First-principles data

1. Cl2Cu2Se (Pmmm): DFT-LDA computed electronic band gap 0.00 eV
2. FeMg3O8Si2 (Pmc2_1), uniaxial strain ε = +0.75% along [010]: DFT (PBEsol) computed electronic band gap 0.22 eV
3. ζ′-Ag2Ga: DFT-LDA computed electronic band gap 0.00 eV
4. RbMnTe2 (I-4m2), +3% biaxial strain in the (100) plane: DFT (PBEsol) computed electronic band gap 0.00 eV
5. InLiO2 (Cmmm): HSE06@PBE computed electronic band gap 2.78 eV; vs measured: InLiO2 (tetragonal, I41/amd): band gap 4.0 eV (powder, UV-vis diffuse reflectance)
6. ScInAlN3 (P3m1), P3m1 order with 25% unlike pairs: r2SCAN meta-GGA computed electronic band gap 1.71 eV
7. Sb4S3SeTe2, sheet, +2.4% uniaxial strain in its plane, at right angles to a shortest lattice vector, other dimensions held: PBE+D3(BJ) computed electronic band gap 0.54 eV
8. CMoSiV (P3m1): DFT (PBE) computed electronic band gap 0.00 eV
9. cubic BiRb3, uniaxial strain ε = -0.8% along [110]: r2SCAN meta-GGA computed electronic band gap 0.54 eV
10. KLaHf2O6 (Fm-3m): DFT (PBEsol) computed electronic band gap 2.62 eV
11. antifluorite Li2S (Fm-3m): r2SCAN+D4 computed electronic band gap 3.87 eV
12. HgO (P3221): HSE06 hybrid DFT computed electronic band gap 2.24 eV; vs measured: HgO (Pnma): band gap 2.19 eV (photoconductivity)